Simulation summary

| crystal | space group | lab value | theory | volume [Å³/atom] |
|---|---|---|---|---|
| 1T-SnSe₂ | No. 164 | volume 25.74 Å³/atom (diffraction) | r2SCAN0 | 27.5 |
| Sm4GaSbS9 | Aea2 | volume 22.52 Å³/atom (293 K, diffraction) | PBE | 23.3 |
| marcasite-type RuSb₂ | - | volume 21.05 Å³/atom (diffraction) | AM05 | 20.9 |
| L12 ScAl₃ | No. 221 | - | vdW-DF2 | 17.7 |
| full-Heusler Co₂MnGe | - | - | revPBE+D3 | 11.3 |
| tetragonal FeTe | - | FeTe (P63/mmc): volume 17.67 Å³/atom (diffraction) | LAK | 28.7 |
| CrB-type YSi | No. 63 | - | PBEsol | 21.1 |
| Y₂C electride | No. 166 | volume 22.71 Å³/atom (diffraction) | LAK | 23.7 |
| B2 ScPd | - | volume 17.69 Å³/atom (diffraction) | optB88-vdW | 17.9 |
| ferberite (FeWO₄) | - | volume 11.66 Å³/atom (diffraction) | r2SCANh | 11.1 |
| ReB₄ (rhenium boride) | No. 194 | - | vdW-DF3-opt2 | 8.0 |
| Nd₃Te₄ (neodymium telluride) | No. 220 | volume 29.95 Å³/atom (diffraction) | vdW-DF-cx | 29.8 |
| chalcopyrite CuInS₂ | No. 122 | volume 21.22 Å³/atom (diffraction) | r2SCAN | 21.2 |
| MnIrSn | F-43m | volume 19.69 Å³/atom (diffraction) | vdW-DF3-opt2 | 18.9 |
| Y-Ag compound YAg | No. 221 | volume 23.70 Å³/atom (diffraction) | PBEsol | 23.0 |
| CaAlSiN₃ | No. 9 | - | r2SCANh | 11.6 |